Simulation summary

| crystal | space group | system | lab value | method | mean atomic volume [A^3/atom] |
|---|---|---|---|---|---|
| Br1 Sb1 Se1 | P63mc | - | - | rev-vdW-DF2 | 29.8 |
| As1 Ga1 | P2/m | - | As1 Ga1 (F-43m): volume = 22.59 Å³/atom (diffraction) | DFT-r2SCAN | 18.7 |
| As1 Cu1 K1 Rb1 | P21/m | - | - | DFT-HSE06 | 30.0 |
| B1 W2 | I4/mcm | external pressure of 3 GPa | B1 W2 (I4/mcm) at ambient pressure: volume = 12.26 Å³/atom (diffraction) | r2SCAN+SOC | 12.2 |
| cubic ZrO2 | Fm-3m | - | volume = 11.34 Å³/atom (diffraction) | HSE12 | 10.8 |
| Cu1 Sr1 | R-3m | - | - | PET-OMat-S (machine-learned potential) | 31.0 |
| ordered Zn0.5Cd0.5InF3 | P4/mmm | external pressure of 3 GPa | - | DFT-PBEsol | 14.9 |
| Al3 As3 B5 Sb5 | P3m1 | - | - | mBEEF | 20.0 |
| Mo1 Ni7 | P-6m2 | -0.5% isotropic strain within the (0001) plane | - | HSE12s | 10.8 |
| F6 In1 Zn1 | R-3 | +2.4% axial strain in the [0001] direction | - | DFT-r2SCAN | 13.1 |
| Cd3 Mg3 S4 Se2 | P3m1 | - | - | DFT-HSE06 | 25.2 |
| K2NiF4-type Ca2GeO4 | I4/mmm | +1.5% axial strain in the [110] direction | unstrained Ca2GeO4 (Pnma): volume = 14.46 Å³/atom (295 K, diffraction) | rigid-ion Morse (force field) | 11.8 |
| Al1 Co3 Ge2 Mo2 W1 | Pm | - | - | PET-OMat-S (machine-learned potential) | 13.5 |
| Ag1 Lu1 O2 | P63/mmc | - | - | r2SCAN-L | 15.8 |
| Bi1 Ir1 Ti6 | Pm-3 | external pressure of 6 GPa | - | DFT-PBEsol | 15.9 |
| ordered GaTe0.125Se0.5S0.375 | P3m1 | - | - | PET-OMAD-S+D3(BJ) (machine-learned potential) | 22.4 |